First-principles data

Calculations on Mg3ZnSi2O8 (space group R-3m) (+2.4% biaxial strain in the (0001) plane) with HSE06@PBE yield a calculated direct band gap of 4.925 eV.
With DFT-PBEsol, we obtain for a two-dimensional (2D) nanosheet of ordered Sn$_{0.5}$Ge$_{0.5}$Se$_2$ a calculated direct band gap of 0.413 eV.
Calculations on MgZnO2 (space group P4/mmm) with HSE06@PBE yield a calculated direct band gap of 4.221 eV. Experimentally, MgZnO2 (alloy, P63mc) has a band gap of 4.5 eV (film).
Calculations on HfSiO$_4$ (space group P$\bar{6}$m2) with GW (G0W0@PBE) yield a calculated direct band gap of 7.040 eV.
Calculations on GaAlN2 (space group P3m1) (on the lattice of InAlN2) with DFT-PBE yield a calculated direct band gap of 1.678 eV.
With HSE06@PBE, we obtain for 1T-HfS2 (space group P-3m1) (+1.6% biaxial strain in the (0001) plane) a calculated direct band gap of 2.827 eV.
Calculations on ordered Hf$_{0.25}$Zr$_{0.75}$Se$_2$ (space group P$\bar{4}$3m) (at a pressure of 0.5 GPa) with HSE06@PBE yield a calculated direct band gap of 1.521 eV.
With AM05, we obtain for Ba2ZrTiO6 (space group P4/mmm) (+0.8% uniaxial strain along [001]) a calculated direct band gap of 2.218 eV.
Calculations on fluorite CaF$_2$ ((001) in-plane biaxial strain of -1.2%) with GW (G0W0@PBE) yield a calculated direct band gap of 10.98 eV. Measurements on unstrained CaF2 (fluorite, Fm-3m) find a smallest direct gap of 11.7 eV (single crystal, Γ15-Γ1 interband transition, above exciton peak, reflection spectra).
With r2SCAN+rVV10, we obtain for TaVO$_5$ (space group Pm) (at a pressure of 4.5 GPa) a calculated direct band gap of 1.619 eV.
With DFT-HSE06, we obtain for GaNbO$_4$ (space group Cmmm) a calculated direct band gap of 3.048 eV.
With LAK, we obtain for SnSi$_3$CGe$_3$ (space group Cm) ((001) in-plane biaxial strain of +1.5%) a calculated direct band gap of 0.472 eV.
With PBE0@PBE, we obtain for beta-SiBr$_4$ (at a pressure of 1.5 GPa) a calculated direct band gap of 6.226 eV.
Calculations on ScTaCl$_8$ (space group P2) with DFT (LDA) yield a calculated direct band gap of 2.047 eV.
Calculations on ScSbSe$_3$ (space group Cm) (at a pressure of 1 GPa) with rev-vdW-DF2 yield a calculated direct band gap of 0.561 eV.
Calculations on ordered Ti$_{0.5}$Zr$_{0.5}$S$_2$ (space group P$\bar{3}$m1) ((0001) in-plane biaxial strain of +2.4%) with PBE0 yield a calculated direct band gap of 1.696 eV.
Calculations on SnGeO4 (space group Cmmm) (+2.4% uniaxial strain along [010]) with GW (G0W0@PBE) yield a calculated direct band gap of 2.534 eV.
Calculations on BiOF (space group R$\bar{3}$m) with GW (G0W0@PBE) yield a calculated direct band gap of 4.249 eV. In experiments on BiOF (P4/nmm), the band gap is 3.4 eV.
Calculations on Pb3HfSn2O9 (space group P4/mmm) with DFT-PBE yield a calculated direct band gap of 2.563 eV.
With HSE06@PBE, we obtain for HgMg2SeTe2 (space group P3m1) a calculated direct band gap of 1.181 eV.
With PBE0, we obtain for Y2ScInN4 (space group R-3m) a calculated direct band gap of 3.253 eV.
Calculations on ordered Cd$_{0.5}$Zn$_{0.5}$Se (space group P$\bar{4}$m2) with DFT-PBE yield a calculated direct band gap of 0.688 eV. In experiments on Cd0.5Zn0.5Se (alloy, F-43m), the band gap is 2.1 eV (experimental value quoted from Adachi's 2009 compilation).
Calculations on ordered RbTa$_{0.5}$Nb$_{0.5}$O$_3$ (space group Fm$\bar{3}$m) (at a pressure of 2.5 GPa) with AM05 yield a calculated direct band gap of 1.659 eV.
With HSE06@PBE, we obtain for Sn2Si3O10 (space group C2) a calculated direct band gap of 5.098 eV.
Calculations on LaGaO$_3$ (space group Imma) ((010) in-plane biaxial strain of -2.4%) with DFT-PBEsol yield a calculated direct band gap of 3.751 eV. When unstrained LaGaO3 (orthorhombic perovskite, Pnma) is measured, the band gap is 4.4 eV.
With PBEsol+D3(BJ), we obtain for K$_2$S$_3$ (space group Cmc2$_1$) a calculated direct band gap of 1.274 eV.
With DFT-HSE06, we obtain for 1T-SnSe2 (space group P-3m1) (+0.75% uniaxial strain along [11-20]) a calculated direct band gap of 1.315 eV. As measured, unstrained SnSe2 (CdI2 type, P-3m1) has a smallest direct gap of 1.97 eV (single crystal, 77 K, allowed direct transitions, optical absorption edge).
Calculations on TiGeO$_4$ (space group Cmmm) ((100) in-plane biaxial strain of -2%) with GW (G0W0@PBEsol) yield a calculated direct band gap of 3.003 eV.
With DFT (LDA), we obtain for ordered Hf$_{0.5}$Zr$_{0.5}$Br$_4$ (space group P2) a calculated direct band gap of 2.713 eV.
With SCAN, we obtain for BaSrZrGeO$_6$ (space group F$\bar{4}$3m) a calculated direct band gap of 4.686 eV.
Calculations on Ga$_4$Al$_4$NP$_7$ (space group Cm) (strained +2.4% in shear between [001] and [010]) with HSE06@PBE yield a calculated direct band gap of 0.921 eV.
With GW (G0W0@PBE), we obtain for NaSnN (space group P63mc) (-2% uniaxial strain along [0001]) a calculated direct band gap of 1.856 eV.